Computed values

formula; symmetry; functional; result; experiment
Sr11Pb4W3N12; R3; HSE06 hybrid DFT; "theoretical minimum direct band gap 2.05 eV; theoretical Eg^SOC 1.76 eV"; -
Li₃Ti₅Ir₃Pt₂Sn₅; I4̄m2; HSE06 hybrid DFT; "theoretical minimum direct band gap 1.82 eV; theoretical Eg^SOC 1.42 eV"; -
Li4Ca3Si2N6; C2/m; HSE06 hybrid DFT; theoretical minimum direct band gap 3.60 eV; -
W₃SeS₅; Cmc2₁; HSE06 hybrid DFT; theoretical minimum direct band gap 1.69 eV; -
Zn2SI2; P3m1; HSE06 hybrid DFT; theoretical minimum direct band gap 1.07 eV; -
CaCeHfPN₅; Fmmm; HSE06 hybrid DFT; "theoretical minimum direct band gap 1.95 eV; theoretical Eg^SOC 1.81 eV"; -
KCuZnTiSe3S; Ama2; HSE06 hybrid DFT; theoretical minimum direct band gap 2.46 eV; -
Ba2GaTaO6; Fm-3m; HSE06 hybrid DFT; "theoretical minimum direct band gap 5.53 eV; theoretical Eg^SOC 5.43 eV"; -
Li4HgCdSn2S8; P1; HSE06 hybrid DFT; "theoretical minimum direct band gap 2.78 eV; theoretical Eg^SOC 2.77 eV"; -
Ga2SiO5; C2/c; HSE06 hybrid DFT; "theoretical minimum direct band gap 5.45 eV; theoretical Eg^SOC 5.37 eV"; -
K₂Ag(HF₂)I₂; C222₁; HSE06 hybrid DFT; "theoretical minimum direct band gap 3.79 eV; theoretical Eg^SOC 3.50 eV"; -
BeAuF7; P3; HSE06 hybrid DFT; theoretical minimum direct band gap 3.11 eV; -
cation-ordered wurtzite Zn₃WN₄; -; r2SCAN meta-GGA; theoretical minimum direct band gap 3.19 eV; -
barium disulfide; C2/c; r2SCAN+rVV10; theoretical minimum direct band gap 1.95 eV; -
orthorhombic niobium oxide phosphate; Pnma; HSE06 hybrid DFT; "theoretical minimum direct band gap 4.12 eV; theoretical Eg^SOC 4.12 eV"; -
ZnP₂Cl; P2₁/c; HSE06 hybrid DFT; theoretical minimum direct band gap 2.76 eV; -
barium hexatitanate; P1̄; HSE06 hybrid DFT; "theoretical minimum direct band gap 4.34 eV; theoretical Eg^SOC 4.31 eV"; -
Lu₆Y₅AgO₁₈; P1̄; HSE06 hybrid DFT; "theoretical minimum direct band gap 2.05 eV; theoretical Eg^SOC 1.96 eV"; -
K₄(SO₄)Te; Pmc2₁; HSE06 hybrid DFT; "theoretical minimum direct band gap 3.33 eV; ρ_calc 2.71 g/cm^3; decomposition energy ΔEd (compound minus competing phases) 19 meV atom⁻¹"; -
Hg₃ZnF₄; P2₁/c; HSE06 hybrid DFT; theoretical minimum direct band gap 2.48 eV; -
V₅O₈(PO₄)₃; P4̄; HSE06 hybrid DFT; "theoretical minimum direct band gap 3.36 eV; ρ_calc 3.00 g/cm^3; decomposition energy ΔEd (compound minus competing phases) 8 meV atom⁻¹"; -
olivine-type beryllium aluminium oxide; -; HSE06 hybrid DFT; theoretical minimum direct band gap 8.34 eV; band gap 9.0 eV (single crystal, 300 K, estimate from VUV reflection and luminescence excitation spectra)
NaCaAlTeO₆; P2₁; HSE06 hybrid DFT; theoretical minimum direct band gap 4.35 eV; -
Zn2P2O7; C2/c; HSE06 hybrid DFT; "theoretical minimum direct band gap 5.88 eV; ρ_calc 4.03 g/cm^3; decomposition energy ΔEd (compound minus competing phases) 20 meV atom⁻¹"; density 4.13 g/cm³ (α, single crystal, X-ray density, X-ray diffraction)